Simulation summary

Cu2CoSiS4 (space group I-42m, No. 121)
functional: GGA-PBEsol
remark: not the ground state; doubtful: it includes the strain energy of another functional's geometry
enthalpy of formation: -0.41 eV per atom

FePtNi2 (space group Pmm2, No. 25)
functional: GGA-PBE
remark: doubtful: it includes the strain energy of another functional's geometry
enthalpy of formation: -0.11 eV per atom

Ag3In5Sn3Sb (space group Amm2, No. 38)
functional: GGA-PBE
remark: doubtful: it includes the strain energy of another functional's geometry
enthalpy of formation: 0.04 eV per atom

K3Bi2 (space group C2/c, No. 15)
functional: PET-OMAD-S (machine-learned potential)
enthalpy of formation: -0.34 eV per atom

In2AlAs3 (space group I-4m2, No. 119)
functional: PET-MAD-S 1.6 (machine-learned potential)
enthalpy of formation: -0.45 eV per atom

Ga2Al2NP3 (space group Pm, No. 6)
functional: GGA-PBE
enthalpy of formation: -0.52 eV per atom

Ti3NbN4 (space group Cmmm, No. 65)
functional: PET-OMAD-S (machine-learned potential)
enthalpy of formation: -1.77 eV per atom

PbZnSSe (space group Pmm2, No. 25)
functional: GGA-PBE
enthalpy of formation: -0.44 eV per atom

δ-Ni2Al3
functional: vdW-DF-cx
remark: doubtful: it includes the strain energy of another functional's geometry
enthalpy of formation: -0.60 eV per atom
lab value: formation enthalpy = -282.4 kJ/mol, or -0.5854 eV/atom (hexagonal, 298 K)

CoPt2RuSi4 (space group Pm, No. 6)
functional: r2SCAN meta-GGA
enthalpy of formation: -0.65 eV per atom

Co5CuSn2 (space group Pmm2)
functional: GGA-PBEsol
enthalpy of formation: 0.07 eV per atom

Rh2O3(II)-type In2O3
functional: DFT-LDA
remark: doubtful: it includes the strain energy of another functional's geometry
enthalpy of formation: -1.79 eV per atom
lab value: In2O3 (cubic, Ia-3): formation enthalpy = -925.79 kJ/mol (298.15 K)

Hf2S3Se (space group P3m1)
functional: GGA-PBE
remark: doubtful: it includes the strain energy of another functional's geometry
enthalpy of formation: -1.58 eV per atom

InB5As2Sb4 (space group P3m1, No. 156)
functional: MS2
remark: doubtful: it includes the strain energy of another functional's geometry
enthalpy of formation: 0.30 eV per atom

In2NiAg2Cu7 (space group Pmm2)
functional: r2SCAN+rVV10
enthalpy of formation: 0.08 eV per atom

GaAl2As2Sb (space group Cm)
functional: GGA-PBEsol
enthalpy of formation: -0.25 eV per atom

cubic Sr2Si (space group Fm-3m, No. 225)
functional: GGA-PBE
enthalpy of formation: -0.35 eV per atom
lab value: Sr2Si (Pnma): formation enthalpy = -119.1 kJ/mol (powder, 298 K, Knudsen effusion mass spectrometry and weight loss)

Ga3As2Sb (space group I-4m2, No. 119)
functional: GGA-PBEsol
enthalpy of formation: -0.22 eV per atom

Fe9Si4C2 (space group I-42m)
functional: GGA-PBE
enthalpy of formation: -0.08 eV per atom

AlNO4 (space group P3221)
functional: GGA-PBEsol
enthalpy of formation: -1.12 eV per atom

SnTeO4 (space group Cmmm, No. 65)
functional: TPSS
remark: doubtful: it includes the strain energy of another functional's geometry
enthalpy of formation: -1.28 eV per atom

Fe3PtB2 (space group Fmm2, No. 42)
functional: PET-OMat-S (machine-learned potential)
enthalpy of formation: -0.18 eV per atom

B2 ZrRh
functional: GGA-PBEsol
enthalpy of formation: -0.75 eV per atom

CrFe2Ni (space group P4mm, No. 99)
functional: DFT-LDA
remark: doubtful: it includes the strain energy of another functional's geometry
enthalpy of formation: 0.15 eV per atom